Simulation summary

Compound & Symmetry & System & Method & Remark & Result & lab value \\
\hline
RbBF$_{4}$ & No. 63 & - & SevenNet-0+D3(BJ) (machine-learned potential) & - & Voigt–Reuss–Hill shear modulus 4.17 GPa; Hill-averaged Young's modulus 11.48 GPa; Poisson's ratio ν$_{H}$ in the Hill approximation 0.376; isotropic aggregate V$_{P}$ 2.818 km s⁻¹; transverse wave speed c$_{T}$ in a polycrystalline solid 1.256 km s⁻¹; θ$_{D}$ from elastic constants 160.9 K & - \\
LuGaO$_{3}$ & No. 194 & - & WC & - & calculated band gap 2.16 eV & - \\
Y$_{4}$InN$_{5}$ & No. 166 & - & GGA-PBE & doubtful: it includes the strain energy of another functional's geometry & enthalpy of formation -1.32 eV per atom & - \\
PbSnTe$_{2}$ & No. 51 & +1% biaxial strain in (001), no Poisson relaxation & GGA-PBEsol & - & energy difference ΔE with respect to the unstrained lattice 1.800 meV per atom; direction-averaged in-plane stress σ$_{ip}$ (positive for tension) 0.997 GPa & - \\
Sr3GeSe4 & Pm-3m & - & GGA-PBE & doubtful: it includes the strain energy of another functional's geometry & enthalpy of formation -1.50 eV per atom & - \\
wurtzite CuI & P63mc & - & HSE & - & calculated minimum vertical band gap 2.096 eV & CuI (γ, zincblende, F-43m): band gap 3.12 eV (0 K, direct) \\
NbNiGe$_{2}$Si$_{2}$ & No. 22 & at the lattice parameters of HfNiGe$_{2}$Si$_{2}$ & GGA-PBEsol & - & near-Fermi-level density of states (DOS, window half-width ≈ 0.2 eV) 0.629 states/eV per atom & - \\
ordered W$_{0.25}$Mo$_{0.75}$S$_{1.5}$Se$_{0.5}$ & No. 8 & - & GFN1-xTB (tight binding) & doubtful: it relaxed to a cell whose proportions differ from the given one's by over 8% & atomic volume 18.1 A^3/atom & - \\
Zn2HfZrO6 & Fm-3m & - & HSE & - & calculated band gap 0.00 eV & - \\
HfMo2ReS8 & P3m1, no. 156 & -3% [0001] uniaxial strain & PBE+D3(BJ) & - & average transverse strain 0.161 % & - \\
ZrTa6C7 & R-3m & at 8 GPa & r²SCAN & - & near-Fermi-level density of states (DOS, window half-width ≈ 0.4 eV) 0.274 states/eV per atom & - \\
W3MoS4Te4 & Pm & - & r²SCAN+D3(BJ) & - & atomic volume 22.3 A^3/atom & - \\
TiNbSi$_{4}$ & No. 51 & (001) biaxial strain, ε = -4.5% & r²SCAN & - & atomic volume 13.8 A^3/atom & - \\
FeGe$_{2}$ & No. 69 & - & rSCAN & - & calculated band gap 0.00 eV & FeGe2 (I4/mcm): band gap 0 eV (metallic, no gap) \\
LiScN2Cl2 & P21/c & - & PET-MAD-S 1.6 (machine-learned potential) & - & enthalpy of formation -1.29 eV per atom & - \\
6H-SiC & - & P63mc configuration 2 prior to optimization & GGA-PBEsol & without LO-TO splitting & maximum zone-center phonon frequency (no LO-TO splitting) 931 1/cm & SiC (3-layer polytype, F-43m): highest zone-centre phonon 795 cm⁻¹ (Raman) \\
GeS & - & 2D sheet, -0.8% in-plane uniaxial strain perpendicular to the shortest lattice vector & HSE06@PBE & - & calculated minimum vertical band gap 2.006 eV & - \\
CsAsI$_{4}$ & No. 65 & - & HSE06@PBE & - & calculated minimum vertical band gap 1.813 eV & - \\
Ag$_{3}$Sn & No. 187 & - & GGA-PBE & doubtful & near-Fermi-level density of states (DOS, window half-width ≈ 0.2 eV) 0.301 states/eV per atom; mean magnitude of the group velocity on the Fermi surface 10.92 10⁵ m/s & - \\
Pb3Zr2TiO9 & Pm & +0.8% biaxial strain in the (010) plane & GGA-PBEsol & - & energy difference ΔE with respect to the unstrained lattice 1.065 meV per atom; direction-averaged in-plane stress σ$_{ip}$ (positive for tension) 1.579 GPa & - \\
ordered Mg$_{0.2}$Zn$_{0.8}$S$_{0.6}$Se$_{0.4}$ & No. 160 & (0001) biaxial strain, ε = -2.4% & PET-MAD-S 1.6+D3(BJ) (machine-learned potential) & - & atomic volume 20.4 A^3/atom & - \\
ordered Sc$_{0.5}$Ga$_{0.5}$N & No. 8 & - & RPBE & - & calculated band gap 2.27 eV & - \\
θ-Al2O3 & C2/m & at 7.5 GPa & GGA-PBEsol & - & calculated minimum vertical band gap 5.090 eV & Al2O3 (R-3c) at ambient pressure: band gap 8.8 eV \\
MgBiVO$_{5}$ & No. 14 & (001) biaxial strain, ε = +2.4% & GGA-PBEsol & - & energy difference ΔE with respect to the unstrained lattice 5.897 meV per atom; direction-averaged in-plane stress σ$_{ip}$ (positive for tension) 2.945 GPa & - \\